r2SCAN+U run on trigonal TmCrTeO6 (P-31c, #163), 600 K finished: lattice thermal conductivity (a) = 6.5 W/(m K), lattice thermal conductivity (b) = 6.5 W/(m K), lattice thermal conductivity (c) = 5.5 W/(m K)
r2SCAN+rVV10 run on Mo2TeSe3 (P3m1), at 600 K finished: lattice thermal conductivity (a) = 19 W/(m K), lattice thermal conductivity (b) = 19 W/(m K), lattice thermal conductivity (c) = 0.88 W/(m K)
r²SCAN run on half-Heusler FeZrTe, 600 K finished: lattice thermal conductivity = 11 W/(m K), isotopically pure lattice thermal conductivity = 11 W/(m K), lattice thermal conductivity in 100 nm grains = 8.7 W/(m K), lattice thermal diffusivity = 5.0 mm²/s, isochoric heat capacity = 2.20 MJ/(m³ K), heat capacity weighted anharmonic linewidth percent of frequency = 1.3
r²SCAN run on tetragonal CdBeS2 (I-42d, #122), 300 K finished: lattice thermal conductivity = 9.0 W/(m K), isotopically pure lattice thermal conductivity = 9.3 W/(m K), lattice thermal conductivity in 100 nm grains = 3.5 W/(m K), lattice thermal diffusivity = 4.9 mm²/s, isochoric heat capacity = 1.83 MJ/(m³ K), heat capacity weighted anharmonic linewidth percent of frequency = 1.2
r²SCAN run on rhombohedral Cu3TaTeS3 (R3m, #160), 600 K finished: lattice thermal conductivity (a) = 2.0 W/(m K), lattice thermal conductivity (b) = 2.0 W/(m K), lattice thermal conductivity (c) = 2.0 W/(m K)
r²SCAN run on trigonal BiPdSbO6 (P-31c, #163), 600 K finished: lattice thermal conductivity = 3.6 W/(m K), isotopically pure lattice thermal conductivity = 3.6 W/(m K), lattice thermal conductivity in 100 nm grains = 3.0 W/(m K), lattice thermal diffusivity = 1.2 mm²/s, isochoric heat capacity = 2.91 MJ/(m³ K), heat capacity weighted anharmonic linewidth percent of frequency = 2.3
r²SCAN run on monoclinic Y2IrO6 (P21/c, #14), 300 K finished: lattice thermal conductivity = 3.7 W/(m K), isotopically pure lattice thermal conductivity = 3.7 W/(m K), lattice thermal conductivity in 100 nm grains = 2.6 W/(m K), lattice thermal diffusivity = 1.5 mm²/s, isochoric heat capacity = 2.46 MJ/(m³ K), heat capacity weighted anharmonic linewidth percent of frequency = 2.7
r2SCAN+rVV10 run on monoclinic MnTe2S6 (C2/m, #12), 300 K finished: lattice thermal conductivity = 3.4 W/(m K), isotopically pure lattice thermal conductivity = 3.4 W/(m K), lattice thermal conductivity in 100 nm grains = 2.6 W/(m K), lattice thermal diffusivity = 2.0 mm²/s, isochoric heat capacity = 1.66 MJ/(m³ K), heat capacity weighted anharmonic linewidth percent of frequency = 3.3
r²SCAN run on monoclinic SrMoO4 (P21/c, #14), 300 K finished: lattice thermal conductivity (a) = 0.95 W/(m K), lattice thermal conductivity (b) = 0.99 W/(m K), lattice thermal conductivity (c) = 1.0 W/(m K); vs experiment: SrMoO4 (I41/a): thermal conductivity = 4.2 W/(m K) (in the basal plane, 300 K), thermal conductivity = 4.16 W/(m K) (along c, 295 K, quoted from Flournoy and Brixner 1965)
r²SCAN run on Mg3B7O13F boracite, 600 K finished: lattice thermal conductivity = 7.3 W/(m K), isotopically pure lattice thermal conductivity = 7.4 W/(m K), lattice thermal conductivity in 100 nm grains = 5.3 W/(m K), lattice thermal diffusivity = 2.0 mm²/s, isochoric heat capacity = 3.66 MJ/(m³ K), heat capacity weighted anharmonic linewidth percent of frequency = 1.8
r²SCAN run on Zn3ScAlO6 (R3m), at 300 K finished: lattice thermal conductivity = 22 W/(m K), isotopically pure lattice thermal conductivity = 23 W/(m K), lattice thermal conductivity in 100 nm grains = 12 W/(m K), lattice thermal diffusivity = 7.8 mm²/s, isochoric heat capacity = 2.80 MJ/(m³ K), heat capacity weighted anharmonic linewidth percent of frequency = 1.1
r²SCAN run on BeZnGe2As4 (I-42m), at 600 K finished: lattice thermal conductivity (a) = 14 W/(m K), lattice thermal conductivity (b) = 14 W/(m K), lattice thermal conductivity (c) = 11 W/(m K)